[DFT (r2SCAN)] Ti8Ir3Ag intermetallic [P4/mmm, #123]: density of electronic states g(E) within roughly 0.4 eV on either side of the Fermi level = 0.493 states/eV per atom
[DFT (PBEsol)] LaCe2Sn3Bi6 intermetallic [C2/m, #12], +2% uniaxial strain along [010]: density of electronic states g(E) within roughly 0.4 eV on either side of the Fermi level = 1.685 states/eV per atom, ΔE vs. the undeformed cell = 1.956 meV atom⁻¹, uniaxial stress (tension positive) = 1.105 GPa
[r2SCAN+SOC] In3HfRh8 intermetallic [P3m1, #156], on the lattice of Cd3HfRh8: density of electronic states g(E) within roughly 0.4 eV on either side of the Fermi level = 0.846 states/eV per atom
[DFT (r2SCAN)] NbMn8Co3 [P3m1] (remark: doubtful): density of electronic states g(E) within roughly 0.4 eV on either side of the Fermi level = 0.793 states/eV per atom, spin polarization near the Fermi level = -10.02 %, highest spin moment of any atom = 3.309 μB
[DFT (PBEsol)] YZrTiNi9 intermetallic [R3m, #160], -1% biaxial strain in the (0001) plane: density of electronic states g(E) within roughly 0.4 eV on either side of the Fermi level = 1.062 states/eV per atom, ΔE vs. the undeformed cell = 2.818 meV atom⁻¹, ⟨σ_∥⟩ (tension positive) = -3.687 GPa
[DFT (PBEsol)] Y6P2SbAs3 [Cm, #8]: density of electronic states g(E) within roughly 0.4 eV on either side of the Fermi level = 0.163 states/eV per atom
[r2SCAN+D3(BJ)] Sn4S2Se5Te [P3m1, #156]: density of electronic states g(E) within roughly 0.4 eV on either side of the Fermi level = 0.138 states/eV per atom
[SOGGA] Ba3Sc2Cr2As2O5 [I4/mmm]: density of electronic states g(E) within roughly 0.4 eV on either side of the Fermi level = 0.285 states/eV per atom, highest spin moment of any atom = 2.601 μB
[rev-vdW-DF2] mercury tin zinc oxide HgSn2Zn3O6 [P4mm, #99]: density of electronic states g(E) within roughly 0.4 eV on either side of the Fermi level = 0.207 states/eV per atom
[DFT (LDA)] YTaBi2O8 [Cmmm]: density of electronic states g(E) within roughly 0.4 eV on either side of the Fermi level = 0.226 states/eV per atom
[DFT (PBEsol)] Bi2SbTe4 [Imma]: density of electronic states g(E) within roughly 0.4 eV on either side of the Fermi level = 0.371 states/eV per atom
[hybrid DFT (HSE06)] Sc2TiN3 [Cmmm]: density of electronic states g(E) within roughly 0.4 eV on either side of the Fermi level = 0.176 states/eV per atom
[DFT (PBEsol)] V2Mn4GeSi [P4/mmm], P4/mmm order with 33% unlike pairs: density of electronic states g(E) within roughly 0.4 eV on either side of the Fermi level = 0.951 states/eV per atom, ΔE relative to the P4/mmm ordered structure (100% unlike pairs) = 114.2 meV atom⁻¹
[DFT (PBEsol)] MnFe2Si [P4/mmm]: density of electronic states g(E) within roughly 0.4 eV on either side of the Fermi level = 0.975 states/eV per atom, spin polarization near the Fermi level = 74.79 %, highest spin moment of any atom = 2.343 μB, total-energy difference E − E(ordered Fm-3m) = 119.7 meV atom⁻¹
[DFT (LDA)] AlTa12Si5C6 [P-62m, #189]: density of electronic states g(E) within roughly 0.4 eV on either side of the Fermi level = 0.357 states/eV per atom
[hybrid DFT (HSE06)] AuZnPd2Pt4Mg8 [P2/m, #10]: density of electronic states g(E) within roughly 0.4 eV on either side of the Fermi level = 0.298 states/eV per atom
[rev-vdW-DF2] tin telluride SnTe2 [P21/c, #14]: density of electronic states g(E) within roughly 0.4 eV on either side of the Fermi level = 0.285 states/eV per atom
[DFT (PBEsol)] Zr8Ir5RhNi2 [Cm]: density of electronic states g(E) within roughly 0.4 eV on either side of the Fermi level = 0.706 states/eV per atom
[DFT (LDA)] lanthanum manganese germanide LaMnGe [Pmmn, #59], spins up-up-down-down: density of electronic states g(E) within roughly 0.4 eV on either side of the Fermi level = 1.015 states/eV per atom, highest spin moment of any atom = 2.093 μB [expt.: LaMnGe (P4/nmm): ordered moment = 3.58 μB (for Mn, 2 K, neutron powder diffraction)]
[DFT (PBEsol)] hafnium zirconium platinum germanide HfZr2Pt4Ge4 [Immm, #71], at 2 GPa (remark: doubtful: the average over energy may be far from the value at the Fermi level itself, and can even change the other way): density of electronic states g(E) within roughly 0.4 eV on either side of the Fermi level = 0.350 states/eV per atom
[r2SCAN+D3(BJ)] TaFeTe2 [P3m1], spins parallel: density of electronic states g(E) within roughly 0.4 eV on either side of the Fermi level = 0.346 states/eV per atom, spin polarization near the Fermi level = -74.99 %, highest spin moment of any atom = 1.390 μB
[r2SCAN+SOC] W3NbSe5Te3 [P3m1, #156]: density of electronic states g(E) within roughly 0.4 eV on either side of the Fermi level = 0.251 states/eV per atom
[WC] iron indium gallium selenide Fe2InGa3Se8 [C2, #5], spins ferromagnetic: density of electronic states g(E) within roughly 0.4 eV on either side of the Fermi level = 0.354 states/eV per atom, spin polarization near the Fermi level = -94.59 %, highest spin moment of any atom = 3.277 μB
[DFT (LDA)] Sn3Sb2Se6 [P-31m, #162], +0.75% shear strain between [11-20] and [0001]: density of electronic states g(E) within roughly 0.4 eV on either side of the Fermi level = 0.146 states/eV per atom